Simulation summary

## Mn4AlGa3Ge4 in I4mm
HSE06 hybrid DFT results
remark: doubtful
volume per atom: 17.1 Å3/atom

## Ti3Nb2Ru5 in P4/mmm, No. 123, (110) facet, 4.3 Å film
HSE06 hybrid DFT results
computed bandgap energy: 0.00 eV

## uranium dodecaboride in Fm-3m, No. 225, (001) facet, 3.7 Å film
r2SCAN meta-GGA results
work function Φ: 5.04 eV
lab value: UB12 (Fm-3m): work function 2.96 eV (298 K)

## W3Ge in Pm-3n, No. 223, H_i^× defect, 32-atom cell, W-rich
HSE06 hybrid DFT results
remark: doubtful: it includes the strain energy of another functional's geometry
energy of formation: 1.36 eV

## tungstia in P-421m, No. 113, Bi_W defect, 25% Bi
HSEsol results
computed largest spacing between adjacent energy levels near the Fermi level: 1.688 eV
computed HOMO-LUMO energy gap ΔEHL: 0.000 eV
lab value: undoped WO3 (P21/c): band gap 2.76 eV

## InCu3O2 in Cmce, No. 64
r2SCAN meta-GGA results
length of lattice vector a: 5.898 Å
b: 7.305 Å
cell parameter along the c axis: 8.830 Å
volumetric mass density: 5.892 g/cc
⟨dNN⟩: 1.938 Å
minimum nearest-neighbour distance: 1.825 Å

## AgInGeS4 in I-4, No. 82, Sn_In defect, 1 in 5
DFT (PBEsol) results
remark: doubtful: the k-mesh, or the interpolation on it, may be too coarse
total spin magnetic moment of the cell: 0.926 μB

## Ti2MoCu in Fm-3m, No. 225
HSE06 hybrid DFT results
mean density of states in a window of roughly ±0.2 eV centred on EF: 0.618 states/eV per atom
average vF: 4.504 10⁵ m/s

## HfTaNbC3 in P4mm, No. 99, v_Hf^× defect (site 1 of 2), 48-atom cell, from the pure elements
r2SCAN+SOC results
remark: doubtful: it includes the strain energy of another functional's geometry
energy of formation: 7.03 eV

## L10 TiRh
r2SCAN meta-GGA results
length of lattice vector a: 2.948 Å
cell parameter along the c axis: 3.400 Å
volumetric mass density: 8.474 g/cc
⟨dNN⟩: 2.690 Å
Ti–neighbour distance averaged over the 12 closest atoms: 2.776 Å
lab value: a = 2.951, c = 3.354 Å (diffraction); TiRh (phase not stated): density 8.31 g/cm³

## Al3In2As2Sb3 in Cm
r2SCAN meta-GGA results
volume per atom: 28.9 Å3/atom

## RbO4Br in Pnma, No. 62
DFT (PBEsol) results
remark: doubtful
hole eff. mass (directional harmonic avg.): 5.116 m₀

## Ba2Ir3O8 in C2/m, No. 12, N_O defect (site 2 of 3), 1 in 16
r2SCAN+D3(BJ)-ATM results
ΔE_sub: 2.55 eV

## Cu2Sb-type manganese aluminum germanide
SOGGA results
volume per atom: 14.3 Å3/atom
lab value: volume 15.15 Å³/atom (diffraction)

## ZrAuIn in P63mc, Hf substituting for Zr, 1 in 12
DFT (PBEsol) results
mean density of states in a window of roughly ±0.4 eV centred on EF: 0.400 states/eV per atom

## ZrPt2Si2 in P4/nmm, No. 129, (100) facet, 3.9 Å film
r2SCAN meta-GGA results
⟨dNN⟩: 2.425 Å
z_max − z_min of the slab's atomic positions: 2.423 Å
minimum nearest-neighbour distance: 2.348 Å